GaSiO<sub>3</sub> in C2/c, #15 | r2SCAN+rVV10 | K<sub>0</sub>: 137 GPa
Zr<sub>5</sub>Ga<sub>2</sub>C<sub>3</sub> in R-3m, #166 | DFT (PBEsol) | K<sub>0</sub>: 148 GPa
intermetallic CeCo₃Cu₂ in P6/mmm | DFT (r2SCAN) | K<sub>0</sub>: 131 GPa
Co3Sn5Si in C2/m | DFT (r2SCAN) | K<sub>0</sub>: 84 GPa
Hf4Se in I-42d | DFT (r2SCAN) | K<sub>0</sub>: 121 GPa
Bi24CuSb7Te48 in Cm | r2SCAN+rVV10 | K<sub>0</sub>: 26 GPa
Al<sub>31</sub>BN<sub>32</sub> in P-43m, #215 | DFT (r2SCAN) | K<sub>0</sub>: 213 GPa
MgHfSb in I4/mmm | DFT (r2SCAN) | K<sub>0</sub>: 75 GPa
2H-MoS2 in P63/mmc | r2SCAN+rVV10 | K<sub>0</sub>: 58 GPa; vs experiment: bulk modulus 53.4 GPa (powder, energy-dispersive synchrotron XRD in a diamond anvil cell)
Sr<sub>3</sub>Sn<sub>2</sub>Se<sub>7</sub> in P2<sub>1</sub>/c, #14 | r2SCAN+rVV10 | K<sub>0</sub>: 30 GPa
AgTaWO6 in R3 | DFT (r2SCAN) | K<sub>0</sub>: 140 GPa
Hf<sub>2</sub>MoPd in P4/mmm, #123 | DFT (r2SCAN) | K<sub>0</sub>: 164 GPa
GdTa<sub>3</sub>O<sub>9</sub> in P2<sub>1</sub>/m, #11 | r2SCAN+rVV10 | K<sub>0</sub>: 153 GPa
HfTaN<sub>2</sub> in P4/mmm, #123 | r2SCAN+rVV10 | K<sub>0</sub>: 321 GPa
Zr<sub>6</sub>CN<sub>3</sub> in R3, #146 | DFT (r2SCAN) | K<sub>0</sub>: 199 GPa
NiFe<sub>2</sub>Se<sub>4</sub> in C2/m, #12 | DFT (r2SCAN) | K<sub>0</sub>: 51 GPa